At the r2SCAN+rVV10+SOC level, MnP-type platinum monosilicide shows a ΔEf of -0.66 eV per atom. In the lab, PtSi (Pnma) shows a formation enthalpy of -120 kJ/mol (298.15 K).
According to LDA, Hg2Ge2P3As (#5) has a ΔEf of 0.01 eV per atom.
According to r2SCAN+rVV10, Al3CuTi2 (#156) (remark: doubtful: it includes the strain energy of another functional's geometry) has a ΔEf of -0.15 eV per atom.
According to HSE, Li4Si2TeSe4S (#8) has a ΔEf of -0.95 eV per atom.
According to r²SCAN, SrPbBa2O4 (#65) has a ΔEf of -2.37 eV per atom.
According to BLYP, Ag2Cu5 (I4/mmm) (remark: doubtful: it includes the strain energy of another functional's geometry) has a ΔEf of 0.09 eV per atom.
At the GGA-PBEsol level, Pb2ZnSnSe2Te2 (P-1) shows a ΔEf of -0.32 eV per atom.
At the LDA level, Ag4Sb3AsSe4 (#6) (remark: doubtful: it includes the strain energy of another functional's geometry) shows a ΔEf of 0.06 eV per atom.